DFT results

## orthorhombic Cs$_{3}$Cu$_{2}$I$_{5}$ (Pnma)
BLYP results
remark: it relaxed far from the starting structure
unit cell dimension a: 10.965 angstrom
unit-cell parameter b: 12.085 angstrom
lattice constant c: 15.698 angstrom
expt.: a = 10.147, b = 11.675, c = 14.386 Å (diffraction, on the paper's own axes)

## orthorhombic Sr$_{2}$SnS$_{3}$F$_{2}$ (Pnma)
r2SCAN+D4 results
unit cell dimension a: 5.942 angstrom
unit-cell parameter b: 18.856 angstrom
lattice constant c: 5.942 angstrom
expt.: a = 5.936, b = 18.842, c = 5.949 Å (diffraction, on the paper's own axes)

## rock-salt TmAs (Fm-3m)
r2SCAN+rVV10 results
unit cell dimension a: 5.693 angstrom
expt.: a = 5.711 Å (NaCl type)

## rhombohedral AgBiP$_{2}$Se$_{6}$ (R$\bar{3}$)
DFT (r2SCAN) results
unit cell dimension a: 6.711 angstrom
lattice constant c: 41.838 angstrom
expt.: a = 6.652, c = 39.615 Å (293 K, diffraction)